beta-silicon nitride (space group P6_3/m), (0001) facet, 7.3 Å film / PET-OMAD-S (machine-learned potential) / surface energy per unit area: 2.83 J/m2 [observed: Si3N4 (phase not stated): mean surface energy 1.8 J/m² (clean powder surface)]
alpha-molybdenum digermanide, (100) facet, 12.6 Å film / DFT (PBEsol) / WF: 4.85 eV
AuCuSn2 (space group P-3m1) / RPBE / E_f: -0.02 eV per atom
perovskite KMgF3 (space group Pm-3m), Bi substituting for Mg, 25% Bi / DFT (PBE) / calculated largest Eg near the Fermi energy: 3.804 eV / calculated HOMO-LUMO energy gap ΔEHL: 0.561 eV
ordered Sn0.125Ge0.875 (space group Amm2), Al_Sn center, 1 in 4 / r2SCAN meta-GGA / near-Fermi-level density of states (DOS, window half-width ≈ 0.4 eV): 0.105 states/eV per atom
gray tin (tin), Si_Sn center, 1 in 32 / PET-OMat-S (machine-learned potential) / energy of substitution: 0.49 eV
GeN4Si2 (space group P2_1/m) / DFT (PBEsol) / E_f: -0.86 eV per atom
ordered TiSi0.5Ge0.5 (space group P-6m2) / PET-OMat-S (machine-learned potential) / polycrystalline shear modulus in the Voigt-Reuss-Hill approximation: 36.56 GPa / Young's modulus (Voigt–Reuss–Hill average): 97.65 GPa / stiffness matrix element C11: 106.9 GPa / stiffness matrix element C12: 77.74 GPa / stiffness matrix element C13: 106.0 GPa / stiffness matrix element C33: 181.9 GPa
CSi7 (space group P-43m), P_Si center (next to 1 C), 1 in 28 / rSCAN / near-Fermi-level density of states (DOS, window half-width ≈ 0.4 eV): 0.109 states/eV per atom
boron oxide (space group R-3c), 2D sheet, 2 layers / rev-vdW-DF2 / directionally averaged hole effective mass (harmonic mean): 1.268 m_0
manganese (space group Fm-3m), (111) facet, 14.0 Å film / DFT (PBE) (remark: doubtful) / WF: 5.17 eV [observed: Mn (bcc): work function 4.1 eV]
Mg5Ge (space group R32), (10-10) surface, 6.3 Å film / DFT (PBE) / WF: 3.71 eV
GaH2LiNa (space group I4mm), (110) facet, 8.5 Å film / DFT (PBE) / film thickness t from the outermost nuclear positions: 7.056 Å / minimum interatomic distance: 1.773 Å
B19 MoIr (space group Pmma), (100) surface, 8.9 Å film / r2SCAN+rVV10 / calculated band-gap energy: 0.00 eV [observed: bulk MoIr (Pmma): band gap 0 eV (a metal, no gap)]
CSeTa2 (space group P-6m2), (11-20) facet, 7.9 Å film / DFT (PBE) / near-Fermi-level density of states (DOS, window half-width ≈ 0.2 eV): 0.455 states/eV per atom
CdZnSeTe (space group P3m1), (11-20) surface, 6.4 Å film / HSE06@PBE / calculated band-gap energy: 2.67 eV
manganese sulfide (space group R-3m) / DFT (PBE) / largest atomic spin magnetic moment: 4.058 μ_B [observed: MnS (Fm-3m): ordered moment 4.54 μB (powder, for Mn, 4.2 K, neutron diffraction)]
rhombohedral tungsten disulfide, 2D sheet, 1 layer / revTPSS / CBM effective mass: 0.30 m_0
GeSiW (space group Cmmm), Sn_Ge center, 25% Sn / DFT-LDA / a: 4.638 Å / lattice parameter b: 8.084 Å / unit-cell parameter c: 4.621 Å / average nearest-neighbor distance at the 10-coordinate dopant site: 2.712 Å / change in average atomic volume: 4.036 %
Y4In4AlGaN10 (space group P2/m) / DFT (PBEsol) / atomic volume: 12.5 Å³ per atom
Sc4Au4SnGe3 (space group P-43m) / DFT (PBEsol) (remark: doubtful: the gap is so narrow that the bands may be inverted) / directionally averaged hole effective mass (harmonic mean): 0.263 m_0
Be2BiI (space group P3m1), (11-20) facet, 6.2 Å film / DFT (PBE) (remark: doubtful: the cells may differ in a second way, such as a distortion that only some of them made, so their differences needn't come from the stated change) / ionisation energy: 4.15 eV
MoNTi (space group Imma), (110) facet, 5.9 Å film / DFT-LDA / near-Fermi-level density of states (DOS, window half-width ≈ 0.2 eV): 0.782 states/eV per atom
Al2CuRh (space group P4/mmm), (110) facet, 4.2 Å film / PET-OMat-S (machine-learned potential) / surface energy per unit area: 1.39 J/m2